First-principles data

[rev-vdW-DF2] orthorhombic GeS: reciprocal of the direction-averaged inverse hole effective mass = 0.523 m_e [lab value: hole mass = 1.59 m_e (orthorhombic layered, along b, 77 K, ARPES)]